{"formula": "Al2NP", "sg": "R3m", "xc": "GGA-PBE", "Voigt–Reuss–Hill shear modulus [GPa]": 57.23, "VRH Young's modulus [GPa]": 146.3, "c11 [GPa]": 184.3, "c12 [GPa]": 63.48, "c13 [GPa]": 59.91, "c33 [GPa]": 263.0}
{"formula": "TaTiMoP3", "sg": "P3m1", "xc": "PET-OMat-S (machine-learned potential)", "Voigt–Reuss–Hill shear modulus [GPa]": 109.2, "VRH Young's modulus [GPa]": 270.8, "c11 [GPa]": 251.8, "c12 [GPa]": 94.42, "c13 [GPa]": 132.7, "c33 [GPa]": 388.2}
{"formula": "SiGeO4", "sg": "Cmmm", "xc": "GGA-PBEsol", "Voigt–Reuss–Hill shear modulus [GPa]": 168.7, "VRH Young's modulus [GPa]": 417.0, "ν_VRH": 0.236, "longitudinal wave velocity of the polycrystalline aggregate [km/s]": 9.582, "aggregate shear-wave velocity V_S [km/s]": 5.635}
{"formula": "B3As2Bi", "sg": "P3m1", "xc": "GGA-PBEsol", "Voigt–Reuss–Hill shear modulus [GPa]": 95.80, "VRH Young's modulus [GPa]": 224.7, "c11 [GPa]": 250.5, "c12 [GPa]": 49.41, "c13 [GPa]": 37.67}
{"formula": "InAlO3", "sg": "R3m", "xc": "GGA-PBE", "Voigt–Reuss–Hill shear modulus [GPa]": 86.25, "VRH Young's modulus [GPa]": 223.6, "c11 [GPa]": 286.5, "c12 [GPa]": 141.8, "c13 [GPa]": 121.8}
{"formula": "L12 YIn3", "case": "on the lattice of YSn3", "xc": "PET-MAD-S 1.6 (machine-learned potential)", "Voigt–Reuss–Hill shear modulus [GPa]": 21.95, "VRH Young's modulus [GPa]": 56.51, "c11 [GPa]": 68.33, "c12 [GPa]": 32.33, "c44 [GPa]": 25.05, "ν_VRH": 0.287}
{"formula": "lonsdaleite silicon", "lab value": "Si (Fd-3m): shear modulus 66.6 GPa (isotropic aggregate from single-crystal elastic data), Young's modulus 163 GPa; Si (cubic, Fd-3m): Poisson's ratio 0.28, Knoop hardness 1150 kgf/mm² (298 K)", "xc": "GGA-PBEsol", "Voigt–Reuss–Hill shear modulus [GPa]": 60.44, "VRH Young's modulus [GPa]": 149.3, "energy relative to the diamond cubic phase [meV atom⁻¹]": 9.21, "ν_VRH": 0.235, "empirical Vickers hardness estimate [GPa]": 9.127}
{"formula": "WMoC", "sg": "R3m", "xc": "PET-OMat-S (machine-learned potential)", "Voigt–Reuss–Hill shear modulus [GPa]": 109.0, "VRH Young's modulus [GPa]": 289.7, "c11 [GPa]": 437.5, "c12 [GPa]": 164.7, "c13 [GPa]": 214.7, "c33 [GPa]": 482.3}
{"formula": "cubic rubidium selenide", "xc": "GGA-PBEsol", "Voigt–Reuss–Hill shear modulus [GPa]": 7.03, "VRH Young's modulus [GPa]": 18.31, "c11 [GPa]": 26.74, "c12 [GPa]": 9.80, "c44 [GPa]": 6.20}
{"formula": "CaCu2Si2", "sg": "I4/mmm", "xc": "PET-OMAD-S (machine-learned potential)", "Voigt–Reuss–Hill shear modulus [GPa]": 60.59, "VRH Young's modulus [GPa]": 150.2, "c11 [GPa]": 174.6, "c12 [GPa]": 39.34, "c13 [GPa]": 63.62, "c33 [GPa]": 187.0}
{"formula": "NaSnAs", "sg": "P63mc", "xc": "GGA-PBEsol", "Voigt–Reuss–Hill shear modulus [GPa]": 17.54, "VRH Young's modulus [GPa]": 43.88, "c11 [GPa]": 69.38, "c12 [GPa]": 17.58, "c13 [GPa]": 16.75}
{"formula": "HfTiC2", "sg": "P4/nmm", "xc": "MACE-MPA-0 (machine-learned potential)", "Voigt–Reuss–Hill shear modulus [GPa]": 189.8, "VRH Young's modulus [GPa]": 452.6, "c11 [GPa]": 496.4, "c12 [GPa]": 132.8, "c13 [GPa]": 100.5, "c33 [GPa]": 545.0}
{"formula": "rock-salt MgS", "sg": "Fm-3m", "xc": "GGA-PBE", "Voigt–Reuss–Hill shear modulus [GPa]": 52.01, "VRH Young's modulus [GPa]": 126.5, "c11 [GPa]": 139.7, "c12 [GPa]": 41.49, "c44 [GPa]": 54.03}
{"formula": "CdZnSSe", "sg": "P3m1", "xc": "DFT-LDA", "Voigt–Reuss–Hill shear modulus [GPa]": 23.03, "VRH Young's modulus [GPa]": 62.00, "c11 [GPa]": 93.37, "c12 [GPa]": 50.67, "c13 [GPa]": 47.10}
{"formula": "AgInTe2", "sg": "I-42d", "xc": "GGA-PBEsol", "Voigt–Reuss–Hill shear modulus [GPa]": 14.39, "VRH Young's modulus [GPa]": 38.97, "c11 [GPa]": 56.08, "c12 [GPa]": 38.63, "c13 [GPa]": 38.62, "c33 [GPa]": 55.91}
{"formula": "BaSr3S4", "sg": "Pm-3m", "xc": "PET-OMAD-S (machine-learned potential)", "Voigt–Reuss–Hill shear modulus [GPa]": 29.65, "VRH Young's modulus [GPa]": 74.09, "Γ-point frequency of the computational cell's topmost phonon branch [cm^-1]": 228.2, "enthalpy of mixing ΔH_mix from the Fm-3m end members BaS and SrS [meV atom⁻¹]": 28.17, "ν_VRH": 0.250, "longitudinal wave velocity of the polycrystalline aggregate [km/s]": 4.772}
{"formula": "TaRuSb", "sg": "F-43m", "xc": "PET-OMAD-S (machine-learned potential)", "Voigt–Reuss–Hill shear modulus [GPa]": 58.10, "VRH Young's modulus [GPa]": 158.3, "c11 [GPa]": 267.2, "c12 [GPa]": 154.2, "c44 [GPa]": 59.20, "ν_VRH": 0.362}
{"formula": "SrCaF4", "sg": "P4/mmm", "xc": "PET-OMAD-S (machine-learned potential)", "Voigt–Reuss–Hill shear modulus [GPa]": 38.43, "VRH Young's modulus [GPa]": 99.05, "Γ-point frequency of the computational cell's topmost phonon branch [cm^-1]": 376.2, "enthalpy of mixing ΔH_mix from the Fm-3m end members CaF2 and SrF2 [meV atom⁻¹]": 13.73, "ν_VRH": 0.289, "longitudinal wave velocity of the polycrystalline aggregate [km/s]": 5.782}
{"formula": "RuAl6", "sg": "R-3", "xc": "PET-MAD-S 1.6 (machine-learned potential)", "Voigt–Reuss–Hill shear modulus [GPa]": 81.72, "VRH Young's modulus [GPa]": 199.6, "c11 [GPa]": 220.3, "c12 [GPa]": 62.72, "c13 [GPa]": 75.68, "c33 [GPa]": 204.9}
{"formula": "Ba2CuO2I", "sg": "R-3m", "xc": "GGA-PBEsol", "Voigt–Reuss–Hill shear modulus [GPa]": 14.69, "VRH Young's modulus [GPa]": 39.64, "c11 [GPa]": 68.49, "c12 [GPa]": 36.64, "c13 [GPa]": 29.54}
{"formula": "Sr2TeSe", "sg": "P4/mmm", "xc": "PET-OMAD-S (machine-learned potential)", "Voigt–Reuss–Hill shear modulus [GPa]": 22.92, "VRH Young's modulus [GPa]": 56.67, "Γ-point frequency of the computational cell's topmost phonon branch [cm^-1]": 153.8, "enthalpy of mixing ΔH_mix from the Fm-3m end members SrSe and SrTe [meV atom⁻¹]": 37.93, "ν_VRH": 0.236, "longitudinal wave velocity of the polycrystalline aggregate [km/s]": 3.722}
{"formula": "ScAlN2", "sg": "R3m", "xc": "GGA-PBEsol", "Voigt–Reuss–Hill shear modulus [GPa]": 56.47, "VRH Young's modulus [GPa]": 152.2, "c11 [GPa]": 277.0, "c12 [GPa]": 110.4, "c13 [GPa]": 98.35}
{"formula": "KF (potassium fluoride)", "sg": "Fm-3m", "lab value": "shear modulus 16.88 GPa (rock salt, 298 K, Hill average of single-crystal constants, ultrasonic pulse), Young's modulus 41 GPa, C11 64.9 GPa (single crystal, 300 K), C12 14.6 GPa (NaCl type, single crystal, 298 K), C44 12.5 GPa (single crystal, 300 K)", "xc": "GGA-PBE", "Voigt–Reuss–Hill shear modulus [GPa]": 16.82, "VRH Young's modulus [GPa]": 42.43, "c11 [GPa]": 60.85, "c12 [GPa]": 14.10, "c44 [GPa]": 13.46}
{"formula": "HfZr2N3", "sg": "I4/mmm", "xc": "PET-OMAD-S (machine-learned potential)", "Voigt–Reuss–Hill shear modulus [GPa]": 144.1, "VRH Young's modulus [GPa]": 363.4, "c11 [GPa]": 432.7, "c12 [GPa]": 221.1, "c13 [GPa]": 108.9, "c33 [GPa]": 542.0}